monoclinic MgTiO₃ (magnesium titanate) (C2/m), (001) slab, film thickness 5.9 Å; GGA-PBE; electron affinity: 3.2 eV
orthorhombic Na₂SiO₃ (sodium metasilicate) (Cmc2₁), Cl(O) defect (4-fold site), 1/18 substitution; LDA; lattice constant a: 10.50 Å; lattice constant b: 6.093 Å; lattice constant c: 4.930 Å; mean distance from the doped site to its 2 nearest neighbours: 2.264 Å; change in volume per atom: 6.818 %
CuPd3 (Pm-3m); MEAM (force field); shear modulus (Hill average): 50.41 GPa; Young's modulus (Hill average): 138.7 GPa; highest zone-centre vibration of the computed cell: 210.2 cm⁻¹; energy of mixing from Pd and Cu in the Fm-3m structure: -75.22 meV/atom; Poisson's ratio (Hill average): 0.375; longitudinal speed of sound in a polycrystal: 4.680 km/s
monoclinic Al₃InGa₂Se₄S₂ (Cm); HSE06@PBE; calculated band gap: 1.9 eV
cuprite (copper(I) oxide); MACE-MPA-0+D3(BJ) (machine-learned potential); volume: 13 Å³/atom; vs expt.: volume = 12.97 Å³/atom (diffraction)
monoclinic Mo₃Co₃SnGeSi₂ (Pm); WC; density of states within about 0.4 eV of the Fermi level: 0.914 states/eV per atom
trigonal In₂TeSe (P3m1), two-dimensional crystal, 1 layer thick; HSE06@PBE (remark: doubtful); ionization energy: 6.0 eV
orthorhombic Ru₅Si₃(100) slab (Pbam), film thickness 13.0 Å; BLYP (remark: doubtful: it includes the strain energy of another functional's geometry); surface energy: 1.6 J/m2